Simulation summary

At the PET-OMat-S (machine-learned potential) level, ordered In$_{0.5}$Al$_{0.5}$P$_{0.5}$Sb$_{0.5}$ (space group P3m1) shows an elastic stiffness constant C$_{44}$ of 22.03 GPa, a Poisson's ratio ν$_H$ in the Hill approximation of 0.293, a Vickers hardness H$_V$ from an empirical formula of 3.655 GPa, a polycrystalline longitudinal sound velocity of 4.354 km/s, a S-wave velocity of the polycrystalline material of 2.354 km/s and a Debye temperature (elastic) of 257.6 K.
According to PET-OMat-S (machine-learned potential), Sc$_2$FeAlO$_6$ (space group R3) has an elastic stiffness constant C$_{44}$ of 86.88 GPa.
According to Stillinger-Weber (force field), HgCd$_2$SeTe$_2$ (space group P3m1) has an elastic stiffness constant C$_{44}$ of 18.41 GPa.
According to PET-MAD-S 1.6 (machine-learned potential), WRu$_{11}$ (space group R32) has an elastic stiffness constant C$_{44}$ of 124.6 GPa.
At the DFT (PBE) level, CuAu-I ordered InGaAs2 (space group P-4m2) (remark: doubtful) shows an elastic stiffness constant C$_{44}$ of 39.23 GPa, a Poisson's ratio ν$_H$ in the Hill approximation of 0.271, a Vickers hardness H$_V$ from an empirical formula of 4.371 GPa, a polycrystalline longitudinal sound velocity of 4.207 km/s, a S-wave velocity of the polycrystalline material of 2.357 km/s and a Debye temperature (elastic) of 261.5 K.
According to DFT (PBEsol), Ga2NP (space group P3m1) has an elastic stiffness constant C$_{44}$ of 52.93 GPa.
According to Stillinger-Weber (force field), ordered HgSe$_{0.5}$Te$_{0.5}$ (space group R3m) has an elastic stiffness constant C$_{44}$ of 14.61 GPa, a Poisson's ratio ν$_H$ in the Hill approximation of 0.345, a polycrystalline longitudinal sound velocity of 2.878 km/s, a S-wave velocity of the polycrystalline material of 1.401 km/s and a Debye temperature (elastic) of 149.4 K.
According to r2SCAN meta-GGA, Li$_2$CdPb (space group Fm$\bar{3}$m) has an elastic stiffness constant C$_{44}$ of 35.66 GPa and a Poisson's ratio ν$_H$ in the Hill approximation of 0.294.
At the PET-MAD-S 1.6+D3(BJ) (machine-learned potential) level, ordered MgS$_{0.6}$Se$_{0.4}$ (space group R3m) shows an elastic stiffness constant C$_{44}$ of 15.62 GPa.
According to DFT (PBE), B2 ZrRu (space group Pm$\bar{3}$m) has an elastic stiffness constant C$_{44}$ of 63.47 GPa, a Poisson's ratio ν$_H$ in the Hill approximation of 0.309, a polycrystalline longitudinal sound velocity of 5.630 km/s, a S-wave velocity of the polycrystalline material of 2.960 km/s and a Debye temperature (elastic) of 379.9 K.
At the DFT (PBE) level, LiPt (space group Pm$\bar{3}$m) shows an elastic stiffness constant C$_{44}$ of 68.04 GPa, a Poisson's ratio ν$_H$ in the Hill approximation of 0.313, a polycrystalline longitudinal sound velocity of 3.643 km/s, a S-wave velocity of the polycrystalline material of 1.901 km/s and a Debye temperature (elastic) of 270.5 K.
At the rev-vdW-DF2 level, boron antimonide (space group P$\bar{6}$m2) shows an elastic stiffness constant C$_{44}$ of 5.15 GPa.
At the PET-OMAD-S+D3(BJ) (machine-learned potential) level, Zn2SSe (space group P-4m2) shows an elastic stiffness constant C$_{44}$ of 42.26 GPa, a Poisson's ratio ν$_H$ in the Hill approximation of 0.320, a polycrystalline longitudinal sound velocity of 4.790 km/s, a S-wave velocity of the polycrystalline material of 2.466 km/s and a Debye temperature (elastic) of 302.2 K.
According to GFN1-xTB (tight binding), gallium arsenide (space group P6$_3$mc) (with the lattice vectors of InAs) has an elastic stiffness constant C$_{44}$ of 20.72 GPa, a Poisson's ratio ν$_H$ in the Hill approximation of 0.155, a polycrystalline longitudinal sound velocity of 3.628 km/s, a S-wave velocity of the polycrystalline material of 2.317 km/s and a Debye temperature (elastic) of 249.4 K. When unstrained GaAs (F-43m) is measured, the Poisson's ratio is 0.25, the longitudinal speed of sound is 5.12 km/s, the transverse speed of sound is 3.35 km/s (single crystal, 300 K, piezoelectrically active shear mode) and the Debye temperature is 344 K (0 K).
At the PET-MAD-S 1.6 (machine-learned potential) level, AlB2-type yttrium disilicide (with the lattice vectors of YGa$_2$) shows an elastic stiffness constant C$_{44}$ of 21.72 GPa and a Poisson's ratio ν$_H$ in the Hill approximation of 0.399.
At the MACE-MPA-0 (machine-learned potential) level, Ga$_3$AlN$_3$Sb (space group P3m1) shows an elastic stiffness constant C$_{44}$ of 11.43 GPa.
According to optB86b-vdW, dicobalt phosphide (space group Fm$\bar{3}$m) has an elastic stiffness constant C$_{44}$ of 93.05 GPa, a Poisson's ratio ν$_H$ in the Hill approximation of 0.288, a polycrystalline longitudinal sound velocity of 7.251 km/s, a S-wave velocity of the polycrystalline material of 3.955 km/s and a Debye temperature (elastic) of 585.9 K.
At the MACE-MPA-0 (machine-learned potential) level, TaSi$_5$C$_6$ (space group P3m1) shows an elastic stiffness constant C$_{44}$ of 90.89 GPa.
At the GFN1-xTB (tight binding) level, ZrSi$_5$C$_6$ (space group P3m1) shows an elastic stiffness constant C$_{44}$ of -79.47 GPa.
At the DFT (PBEsol) level, rock-salt indium phosphide (space group Fm$\bar{3}$m) shows an elastic stiffness constant C$_{44}$ of 28.33 GPa, a Poisson's ratio ν$_H$ in the Hill approximation of 0.302, a polycrystalline longitudinal sound velocity of 4.790 km/s, a S-wave velocity of the polycrystalline material of 2.549 km/s and a Debye temperature (elastic) of 310.7 K. In the lab, InP (F-43m) shows a Poisson's ratio of 0.36 and a longitudinal speed of sound of 5.13 km/s. In the lab, InP (zincblende, F-43m) shows a transverse speed of sound of 3.1 km/s (300 K) and a Debye temperature of 321 K (300 K).
At the vdW-DF2 level, iridium shows an elastic stiffness constant C$_{44}$ of 178.8 GPa, a Poisson's ratio ν$_H$ in the Hill approximation of 0.249, a polycrystalline longitudinal sound velocity of 4.668 km/s, a S-wave velocity of the polycrystalline material of 2.698 km/s and a Debye temperature (elastic) of 356.0 K. As measured, it has a C44 of 256 GPa (single crystal, 300 K), a Poisson's ratio of 0.26, a longitudinal speed of sound of 5285 m/s, or 5.285 km/s (polycrystal, 293 K), a transverse speed of sound of 3.14 km/s (cubic, 0 K) and a Debye temperature of 420 K (calorimetric, fit of specific heat).
At the SevenNet-0 (machine-learned potential) level, Ca$_2$Al$_3$As$_3$ (space group P4mm) shows an elastic stiffness constant C$_{44}$ of 3.56 GPa.
According to MACE-MPA-0 (machine-learned potential), ScGa$_2$AlO$_6$ (space group R3) has an elastic stiffness constant C$_{44}$ of 77.87 GPa, a Poisson's ratio ν$_H$ in the Hill approximation of 0.306, a polycrystalline longitudinal sound velocity of 7.781 km/s, a S-wave velocity of the polycrystalline material of 4.112 km/s and a Debye temperature (elastic) of 632.2 K.
At the SevenNet-0 (machine-learned potential) level, sulfur (space group P3$_2$21) (remark: doubtful: it relaxed to a cell whose proportions differ from the given one's by over 8%) shows an elastic stiffness constant C$_{44}$ of 0.38 GPa and a Poisson's ratio ν$_H$ in the Hill approximation of 0.316. In the lab, S (amorphous, glassy) shows a Poisson's ratio of 0.379 (273 K).